Calculated properties

* AlB2-type NbB2 in P6/mmm, -1.2% biaxial strain in the (0001) plane: PET-OMAD-S (machine-learned potential) strain energy 3.373 meV/atom, mean in-plane stress σ∥ (positive = tensile) -4.830 GPa
* HfSi2GeO8 in #2: GGA-PBEsol aggregate shear-wave velocity VS 4.741 km/s, θD from elastic constants 746.5 K
* Zr2NiP2 in #194: GGA-PBE largest on-site spin moment 0.000 μB
* NiNbS4 in #187, (0001) biaxial strain, ε = +2.4%: GGA-PBE calculated band gap Eg 0.00 eV
* SrCdF4 in R-3m: GGA-PBEsol mass per unit volume 5.287 g/cm3, nearest-neighbor distance averaged over all atoms 2.363 Å, lattice parameter a 3.952 Å, average distance from the Cd site to its 8 nearest neighbors 2.372 Å
* CsGeI2Br in #5: SCAN (remark: doubtful: it includes the strain energy of another functional's geometry) E − E(Pmmm ordering) 7.992 meV/atom
* ordered Sn0.5Ge0.5 in #186: GGA-PBE arithmetic mean of the Voigt and Reuss shear moduli 28.67 GPa, E_Hill 71.39 GPa, total energy with respect to the P3m1 structure -34.24 meV/atom, ν_VRH 0.245, hardness (Vickers, empirical estimate) 4.330 GPa, longitudinal acoustic velocity (polycrystalline average) 3.993 km/s
* cubic perovskite SrZrO3: GW (G0W0 from PBE) calculated band gap Eg 4.97 eV
* TiCr2Ta3C6 in #143: LDA (remark: doubtful: it includes the strain energy of another functional's geometry) formation energy 0.06 eV atom⁻¹
* fluorite CaF2, (001) biaxial strain, ε = -1%: PET-MAD-S 1.6+D3(BJ) (machine-learned potential) mean atomic volume 13.2 Å^3/atom [experiment: unstrained CaF2 (Fm-3m): volume = 13.59 Å³/atom (diffraction)]
* anatase-type SnO2, -4.5% biaxial (100) strain at constant perpendicular cell length: GGA-PBEsol nearest-neighbor distance averaged over all atoms 1.990 Å, d_min(Sn–first shell) 1.969 Å, longest Sn–neighbour distance in the first coordination sphere 2.064 Å
* ordered In0.75Al0.25P0.5As0.5 in #25, (001) biaxial strain, ε = -1.5%: LDA calculated band gap Eg 0.32 eV
* CdSnSeTe in Pmm2: LDA mean atomic volume 26.8 Å^3/atom
* ordered W0.25Mo0.75S1.5Se0.5 in #8: PBE+D3(BJ) harmonic average of the effective mass of holes over crystal directions 0.759 m0
* Sr2HfSnS6 in #164: GGA-PBEsol mean atomic volume 23.7 Å^3/atom
* CdAl2SnO6 in #187: LDA mean atomic volume 11.8 Å^3/atom
* PbZnSe2, sheet, +4.5% biaxial strain in its plane: PBE0@PBE (remark: doubtful) valence band maximum below the vacuum level 6.86 eV
* Nb2WVO8 in #12, (100) biaxial strain, ε = +1.6%: GGA-PBE (remark: not the ground state) net magnetization 0.19 μB per atom
* ordered Cd0.6Hg0.2Zn0.2Se in #8: GGA-PBE harmonic average of the effective mass of holes over crystal directions 0.109 m0
* hcp Ru in #194, under an applied pressure of 4 GPa: GGA-PBEsol lattice parameter a 2.682 Å, unit-cell parameter c 4.228 Å, mass per unit volume 12.75 g/cm3, nearest-neighbor distance averaged over all atoms 2.620 Å, minimum distance from Ru to any other atom 2.620 Å [experiment: Ru (close-packed hexagonal, P63/mmc) at ambient pressure: a = 2.706 Å (298 K); Ru (hcp, P63/mmc) at ambient pressure: density = 12.2 g/cm³ (293 K)]
* purple plague (Al2Au): GGA-PBEsol DOS near EF (about ±0.2 eV) 0.301 states/eV per atom, mean Fermi velocity ⟨vF⟩ 10.96 10⁵ m/s, arithmetic mean of the Voigt and Reuss shear moduli 41.95 GPa, E_Hill 112.3 GPa, elastic constant C11 154.7 GPa, elastic constant C12 95.81 GPa
* AgAuBr2 in #156, keeping the AgAuI2 lattice: PBE+D3(BJ) nearest-neighbor distance averaged over all atoms 2.718 Å, average distance from the Br site to its 4 nearest neighbors 2.812 Å
* In5AlP4As2 in P3m1, -2% biaxial strain in the (0001) plane: r²SCAN mean atomic volume 24.9 Å^3/atom
* CaZn2O3 in #5: GGA-PBE (remark: doubtful) harmonic average of the effective mass of holes over crystal directions 2.518 m0